Computed values

r²SCAN gives K2PdHg2Cl8 (C2/m) an average volume per atom of 27.0 Å³/atom.
r²SCAN gives LaRhNiAl$_{2}$ (#129) an average volume per atom of 18.2 Å³/atom.
GGA-PBEsol gives B2Al3N5 (Imm2) an average volume per atom of 8.5 Å³/atom.
PET-OMAD-S (machine-learned potential) predicts that TiNb$_{2}$Ge$_{2}$ (#127) has an average volume per atom of 16.1 Å³/atom.
LDA gives RuIrO$_{4}$ (#109) an average volume per atom of 10.2 Å³/atom.
r²SCAN gives AgCuAlInTe4 (I-4) an average volume per atom of 30.4 Å³/atom.
When SiO2 (P1) is measured, the volume is 14.74 Å³/atom (diffraction). r²SCAN gives SiO$_{2}$ (#1) an average volume per atom of 17.1 Å³/atom.
HSE06+D3 predicts that Ga4Al4Te3SeS4 (P3m1) has an average volume per atom of 26.0 Å³/atom.